| Crystal | Symmetry | System | Functional | Cell volume per atom [Å^3/atom] | lab value |
|---|---|---|---|---|---|
| PbCdSSe | P-6m2 | - | r²SCAN+rVV10 | 24.5 | - |
| CuPdSrGe2 | I-4m2 | at 4 GPa | DFT (PBEsol) | 18.0 | - |
| NiLa2 | I4/mcm | - | DFT (PBEsol) | 25.3 | - |
| Ru2PtTi | P4/mmm | - | LAK | 14.8 | - |
| L12 Pd3Ti | Pm-3m | -1% biaxial strain in the (001) plane | DFT (r2SCAN) | 14.6 | unstrained Pd3Ti (Pm-3m): volume 13.94 Å³/atom (diffraction) |
| alpha-tin | - | - | GFN1-xTB (tight binding) | 34.4 | volume 34.19 Å³/atom (diffraction) |
| Be3ZnSe4 | P-43m | - | DFT (PBEsol) | 18.2 | - |
| MnRhPtIn | F-43m | - | r²SCAN-L | 16.0 | - |
| MgBa4Se5 | R-3m | - | DFT (PBEsol) | 31.8 | - |
| InSc2Mg | C2/m | - | hybrid DFT (HSE06) | 22.5 | - |
| SnInTi6 | P-6m2 | - | HISS | 17.5 | - |
| AlAgB4 | P6/mmm | - | DFT (r2SCAN) | 9.5 | - |
| CuNiSr2Sb2 | P-6m2 | +2.4% biaxial strain in the (0001) plane | r²SCAN+rVV10 | 26.1 | - |
| Zr3S2Se4 | P-3m1 | +2% biaxial strain in the (0001) plane | r²SCAN+D3(BJ) | 25.3 | - |
| GaMg | P-6m2 | - | TPSS | 19.6 | GaMg (I41/a): volume 19.16 Å³/atom (diffraction) |
| Mo2B3 | Imm2 | - | DFT (r2SCAN) | 9.7 | - |